Calculated properties

- Ba2V2Te2O11 [P21/m]: optB88-vdW lattice constant a 7.501 Å, lattice constant b 7.699 Å, lattice constant c 9.599 Å, cell angle β 93.64 degrees
- B20 PtAl [P213]: AM05 volume 14.4 Å³/atom
- cubic Sc2O3 [Ia-3]: revPBE isotropic shear modulus 77.5 GPa, isotropic Young's modulus 200 GPa, isotropic Poisson's ratio 0.289, elastic constant C11 255 GPa, elastic constant C12 109 GPa, elastic constant C13 109 GPa; vs measured: shear modulus = 90.5 GPa (on a polycrystal), Young's modulus = 228 GPa (polycrystal, 99.8% dense, ultrasonic pulse-echo), Poisson's ratio = 0.288 (polycrystal, 99.8% dense, ultrasonic pulse-echo)
- Ca4LaO(BO3)3 [Cm]: LDA formation energy -3.29 eV/atom
- orthorhombic Ta3N5: revPBE+D3 lattice constant a 3.883 Å, lattice constant b 10.232 Å, lattice constant c 10.258 Å; vs measured: a = 3.893, b = 10.264, c = 10.264 Å (diffraction, on the paper's own axes)
- Cd3As2 [I41/acd]: BEEF-vdW, with its ensemble's spread formation energy -0.09 eV/atom; vs measured: formation enthalpy = -56.01 kJ/mol (emf of a molten-salt cell)
- TlCr5Se8 [C2/m], r2SCAN-optimized structure: HISS computed band gap 1.09 eV
- pyrite FeS2 [Pa-3]: vdW-DF2 longitudinal speed of sound 7.41 km/s, transverse speed of sound 4.72 km/s, Debye temperature 626 K; vs measured: longitudinal speed of sound = 8.1 km/s (pyrite), transverse speed of sound = 5030 m/s, or 5.03 km/s (pyrite), Debye temperature = 645 K (calorimetric, from T^3 region of heat capacity)
- Zn2PN3 [Cmc21]: SCAN lattice constant a 9.305 Å, lattice constant b 5.437 Å, lattice constant c 4.928 Å; vs measured: a = 9.418, b = 5.44, c = 4.948 Å (powder X-ray diffraction, on the paper's own axes)
- AlB2-type VB2: r²SCAN cohesive energy 6.44 eV per atom; vs measured: cohesive energy = 438.2 kcal/mol (derived from formation enthalpy at 298 K)
- LiZnN [F-43m]: MS2 computed least direct gap 0.67 eV; vs measured: band gap = 1.98 eV (photoacoustic spectroscopy)
- alpha-MnS: revPBE spin moment of Mn 4.17 μB; vs measured: ordered moment = 5 μB (α, for Mn, 4.2 K)
- Ag2Nb(S2)(P2S6) [Pnma]: r2SCANh formation energy -0.52 eV/atom
- β-PdH: MS2 isotropic shear modulus 45.1 GPa, isotropic Young's modulus 126 GPa, isotropic Poisson's ratio 0.395, elastic constant C11 234 GPa, elastic constant C12 181 GPa, elastic constant C13 181 GPa
- chalcopyrite AgInS2: rVV10 formation energy -0.44 eV/atom
- α′-NaV2O5: revPBE volume 13.8 Å³/atom; vs measured: volume = 12.25 Å³/atom (295 K, diffraction)
- ilmenite FeTiO3 [R-3]: PBE+U (remark: in its own antiferromagnetic order) net magnetic moment 0.00 μB/atom
- tetragonal CsPb2Br5 [I4/mcm]: B3LYP bulk modulus 9 GPa; vs measured: bulk modulus = 11.5 GPa (tetragonal layered, high-pressure diffraction)
- Yb2Ti2O7 [Fd-3m]: r2SCAN, corrected for spin-orbit coupling formation energy -3.46 eV/atom
- D023 ZrAl3: PBE+D3 formation energy -0.51 eV/atom; vs measured: formation enthalpy = -0.5348 eV/atom (D023 tetragonal (tI16), 298 K, solution calorimetry in liquid Al)
- EuTiO3 [Pm-3m]: optB88-vdW bulk modulus 186 GPa; vs measured: bulk modulus = 180.9 GPa (cubic perovskite, powder, 300 K, high-pressure x-ray diffraction)
- ZnSO4·7H2O [P212121]: PBE0 computed band gap 7.47 eV
- elpasolite Cs2AgBiBr6: r²SCAN cohesive energy 2.75 eV per atom
- Heusler Co2TiGa: HSEsol formation energy -0.57 eV/atom; vs measured: formation enthalpy = -217 kJ/mol (give or take 0.027, at 298 K, by direct synthesis calorimetry)
- cubic ZrW2O8 [P213], r2SCAN-optimized structure: DD-RSH-CAM with spin-orbit coupling computed band gap 7.16 eV; vs measured: band gap = 4.0 eV
- fluorite ZrO2: rVV10 formation energy -3.60 eV/atom; vs measured: ZrO2 (baddeleyite, P21/c): formation enthalpy = -258.2 kcal/mol
- YbPO4 [I41/amd]: optB86b-vdW formation energy -2.88 eV/atom; vs measured: formation enthalpy = -1937 kJ/mol (powder, 298 K, oxide-melt drop solution calorimetry)
- Cd4P2I3 [Pbca]: optB86b-vdW computed band gap 1.48 eV
- antigorite m = 17 (Mg48Si34O85(OH)62): B3LYP computed band gap 6.56 eV
- Bi2O2Se [I4/mmm]: revPBE electronic permittivity 12.6; vs measured: electronic permittivity = 13.3 (single crystal, in the basal plane, infrared reflectivity fit)
- CsNO3 [P31]: PET-MAD (a learned potential that was trained on r2SCAN), at its own relaxed structure and not DFT's volume 17.7 Å³/atom; vs measured: volume = 18.00 Å³/atom (diffraction)
- LuFe2O4 [R-3m]: revPBE volume 12.6 Å³/atom; vs measured: volume = 12.34 Å³/atom (diffraction)